Computed values

Compound	Symmetry	Case	Functional	Remark	Result	observed
CuNCO	Cm	+1.2% uniaxial strain along [010]	TASK	-	computed electronic band gap 3.08 eV	-
ordered Sc₀.₆Ga₀.₄N	I-4m2, No. 119	(001) in-plane biaxial strain of -2.4%	r2SCAN meta-GGA	-	εzz (z normal to the (001) plane) 2.805 %	-
TiGeO4	I-4	-	HSE06 hybrid DFT	-	mean atomic volume 21.3 Å3/atom	-
W₂MoGe₂Si₄	Fmm2, No. 42	-	BLYP	-	DOS near EF (about ±0.2 eV) 0.120 states/eV per atom	-
aluminum selenide	Pna2₁, No. 33	at 3 gigapascals	PBE0	-	computed electronic band gap 2.49 eV	Al2Se3 (defect wurtzite, P63mc) at ambient pressure: band gap = 3.1 eV (300 K)
Ag₄CdHgSn₂S₄Se₄	P1, No. 1	-	HSE12s	-	computed minimum direct band gap 0.992 eV	-
ordered Cd₀.₅Zn₀.₅Se	Pmc2₁, No. 26	-	HSE06 hybrid DFT	-	me* 0.12 m_0	-
Li₇In	P-1, No. 2	-	HISS	-	elastic-constant Debye temperature TD 281.6 K	-
Au₉In₃Bi₂Sb	R3, No. 146	-	r2SCAN meta-GGA	-	DOS near EF (about ±0.4 eV) 0.323 states/eV per atom	-
B₅PBi₂Sb₂	Imm2, No. 44	-	mBEEF	-	mean atomic volume 17.4 Å3/atom	-
ZrPd2NiSi4	Pm	-	TPSS	doubtful: it includes the strain energy of another functional's geometry	enthalpy of formation -0.51 eV atom⁻¹	-
Sn₄HfS₄Se₆	P3m1, No. 156	-	rev-vdW-DF2	-	computed electronic band gap 0.53 eV	-
La₄PTe₃	Cmmm, No. 65	-	r2SCAN meta-GGA	-	unit-cell edge length a 9.151 Å; unit-cell edge length b 12.80 Å; cell length c 4.467 Å; calculated density 6.154 g/cc; average nearest-neighbor distance 3.095 Å; minimum pair distance r_min around La sites 2.977 Å	-
RbTlSc₂Te₄	P-6m2, No. 187	-	DFT (PBEsol)	without LO-TO splitting	top zone-centre optical mode 246 cm-1	-
KTlBiH	P3m1, No. 156	-	DFT-LDA	-	arithmetic mean of the Voigt and Reuss shear moduli 12.79 GPa; modulus of elasticity (Hill average) 32.12 GPa; C11 61.56 GPa; C12 22.83 GPa; C13 12.96 GPa	-
Rb₂Al₂Se₃S	P1, No. 1	at 2 gigapascals	DFT (PBEsol)	-	mean atomic volume 27.3 Å3/atom	-
Ni₆In₂SnSb	P-6m2, No. 187	-	BLYP	-	DOS near EF (about ±0.2 eV) 0.592 states/eV per atom	-
SrPb₃	Pm-3m, No. 221	-	DFT (PBEsol)	-	mean atomic volume 30.1 Å3/atom	SrPb3 (P4/mmm): volume = 30.84 Å³/atom (diffraction)
C₁₆Co₂F₂₄Se₈	P-1, No. 2	-	r²SCAN+rVV10	-	enthalpy of formation -1.06 eV atom⁻¹	-
Ba₂FeF₆	I4/mmm, No. 139	FM state	DFT (PBEsol)	-	enthalpy of formation -3.16 eV atom⁻¹	-
Zn4SSe3	Amm2	-1.5% uniaxial strain along [010], other dimensions held	r2SCAN meta-GGA	-	reciprocal of the direction-averaged inverse hole effective mass 0.355 m_0; ΔE vs. the undeformed cell 2.065 meV atom⁻¹; uniaxial stress (tension positive) -1.882 GPa	-
In₄GaAlN₃As₃	Cm, No. 8	-	r2SCAN meta-GGA	-	shortest N–neighbor distance in the first coordination shell 1.949 Å; longest N–neighbour distance in the first coordination sphere 2.362 Å	-
ScHI₂	R3m, No. 160	strained +3% in shear between [1-100] and [0001]	M11-L	doubtful	me* 1.49 m_0	-
ZnSnCl₆	P312, No. 149	-	DFT (PBEsol)	without LO-TO splitting	top zone-centre optical mode 297 cm-1	-
TiSn₂S₃Se₃	R3, No. 146	-	PET-OMat-S+D3(BJ) (machine-learned potential)	without LO-TO splitting	top zone-centre optical mode 322 cm-1	-
Ti₃VRh₄	I4/mmm, No. 139	-	HSE06 hybrid DFT	-	computed electronic band gap 0.00 eV	-
CoNi₃Ge₂	P3m1, No. 156	keeping the PtNi₃Ge₂ lattice	DFT (PBEsol)	-	average nearest-neighbor distance 2.407 Å; average distance from the Co site to its first coordination shell 2.574 Å	-
Re₃Se₂Te₄	P-6m2, No. 187	-	r²SCAN+rVV10	-	enthalpy of formation 0.09 eV atom⁻¹	-
MgLu₃Rh₃Zn₂	Amm2, No. 38	keeping the MgY₃Rh₃Zn₂ lattice	WC	-	DOS near EF (about ±0.2 eV) 0.507 states/eV per atom	-
VRhPd₆	P4/mmm, No. 123	-	DFT (PBEsol)	-	net magnetic moment μ 0.00 Bohr magnetons per atom	-
Hg₄SSe₂Te	I-42m, No. 121	-	Stillinger-Weber (force field)	-	polycrystalline shear wave velocity 1.506 km s⁻¹; elastic-constant Debye temperature TD 164.7 K	-
BaPdGa	P21/c	on the lattice of CaPdGa	HISS	-	computed electronic band gap 0.00 eV	-